Cs2CaCd2Te4 (space group #12) by r²SCAN+D3(BJ)-ATM => calculated minimum vertical band gap 2.055 eV
Al5As3Sb2 (space group #160), with the lattice vectors of Ga5As3Sb2 by r2SCAN => calculated minimum vertical band gap 1.124 eV
Na2Se5 (space group #12) by HSE06 => calculated minimum vertical band gap 1.582 eV, mh* (harmonic average over directions) 0.415 m_0
Mg3Al3Sb3SO2 (space group #8), with the lattice vectors of Cd3Al3Sb3SO2 by HSE06 => calculated minimum vertical band gap 0.479 eV
K2ThCu2S4 (space group C2/m), +1.5% biaxial strain in the (100) plane, other dimensions held by r2SCAN => calculated minimum vertical band gap 1.411 eV; vs expt.: unstrained K2ThCu2S4 (C2/m): optical gap 2.17 eV (at an unstated temperature, by optical spectroscopy)
Mg3InAlS6 (space group R3m) by evGW0@r²SCAN => calculated minimum vertical band gap 2.043 eV
arsenic triselenide (As2Se3) (space group #12), +3% strain along the [100] axis, no transverse cell relaxation by HISS => calculated minimum vertical band gap 1.385 eV; vs expt.: unstrained As2Se3 (phase not stated): smallest direct gap 2.2 eV (single crystal, optical absorption and photoconduction)
CsRbTe (space group #131) by HSE06 => calculated minimum vertical band gap 2.554 eV
K2NaLiSSe (space group Pmm2), -0.5% biaxial strain in the (100) plane by HSE06 => calculated minimum vertical band gap 3.521 eV
BClBrI (space group #11), at p = 3 GPa by rVV10 => calculated minimum vertical band gap 2.754 eV
InGaBAs3 (space group #8) by CAM-B3LYP => calculated minimum vertical band gap 3.313 eV
In2Al5P3As4 (space group #160) by HSE06 => calculated minimum vertical band gap 2.302 eV